First-principles data

ZnPdLa in P-62m by DFT (r2SCAN) (remark: metallic, and in good metals electrons carry most of the heat) => ratio of bulk to shear moduli (K/G) 3.06, longitudinal acoustic velocity 3.78 km s⁻¹, transverse speed of sound 1.80 km s⁻¹, Debye sound velocity v_D 2.03 km s⁻¹, T_D 216 K, minimal lattice thermal conductivity (k_min) 0.53 W/(m·K)
α-Fe2O3 in R-3c by r²SCAN+U => ratio of bulk to shear moduli (K/G) 2.32, longitudinal acoustic velocity 8.05 km s⁻¹, transverse speed of sound 4.21 km s⁻¹, Debye sound velocity v_D 4.71 km s⁻¹, T_D 648 K, minimal lattice thermal conductivity (k_min) 2.0 W/(m·K); vs measured: longitudinal speed of sound = 7.901 km/s (corundum, ceramic, ultrasonic measurement), transverse speed of sound = 4320 m/s (hematite, isotropic average, natural mineral), Debye temperature = 660 K (calorimetric, near 0 K, from T^3 law)